LiGaSiO4 (C2/m, no. 12), at 4 GPa | PET-MAD-S 1.6+D3(BJ) (machine-learned potential) | cell volume per atom: 9.0 A^3/atom [measured: LiGaSiO4 (R3) at ambient pressure: volume 11.64 Å³/atom (diffraction)]